Formula	Space group	Case	Method	Result	experiment
TlScO3	Ibca	compare: mixture	LDA	volume in LDA 12.91 Å³ per atom; formation energy in LDA -2.367 eV per atom	-
Ba4CuNiTi2O12	Cm	compare: mixture	LDA	volume in LDA 12.39 Å³ per atom; formation energy in LDA -2.663 eV per atom; largest moment on an atom in LDA 0.36 μB	-
FeCo2Si3	Cmmm	compare: mixture	LDA	volume in LDA 10.11 Å³ per atom; formation energy in LDA -0.566 eV per atom; largest moment on an atom in LDA 0.50 μB	-
AlCr2N3	P-3m1	compare: mixture	LDA	volume in LDA 8.10 Å³ per atom; formation energy in LDA -0.989 eV per atom; largest moment on an atom in LDA 1.73 μB	-
Ba13Au14Bi14	P-3	compare: mixture	LDA	volume in LDA 31.34 Å³ per atom; formation energy in LDA -0.750 eV per atom	-
ZrMnAl	Imma	compare: structure	LDA	volume in LDA 14.90 Å³ per atom; formation energy in LDA -0.314 eV per atom; largest moment on an atom in LDA 0.00 μB	-
NiThN2	I4/mcm	compare: mixture	LDA	volume in LDA 12.14 Å³ per atom; formation energy in LDA -1.189 eV per atom	-
SrMnGe	P4/nmm	compare: elements	LDA	volume in LDA 21.51 Å³ per atom; formation energy in LDA -0.244 eV per atom; largest moment on an atom in LDA 2.80 μB	volume = 24.24 Å³/atom (diffraction)
HfNiAs	R3m	compare: structure	LDA	volume in LDA 15.05 Å³ per atom; formation energy in LDA -0.827 eV per atom	-
SrBeSi	P63/mmc	compare: mixture	LDA	volume in LDA 20.29 Å³ per atom; formation energy in LDA -0.305 eV per atom	-
Zr4Mn3Fe3Co2	P-6m2	compare: elements	LDA	volume in LDA 13.06 Å³ per atom; formation energy in LDA -0.266 eV per atom; largest moment on an atom in LDA 0.79 μB	-
YNiGa2	Cmcm	compare: structure	LDA	volume in LDA 16.15 Å³ per atom; formation energy in LDA -0.725 eV per atom	volume = 17.18 Å³/atom (diffraction)
Cs2PtGe2	P-1	compare: mixture	LDA	volume in LDA 30.00 Å³ per atom; formation energy in LDA -0.278 eV per atom	-
BaTi4O3N3	I4/mmm	compare: mixture	LDA	volume in LDA 11.13 Å³ per atom; formation energy in LDA -2.693 eV per atom	-
CaCoSc2SbI4	R3m	compare: mixture	LDA	volume in LDA 28.88 Å³ per atom; formation energy in LDA -1.235 eV per atom	-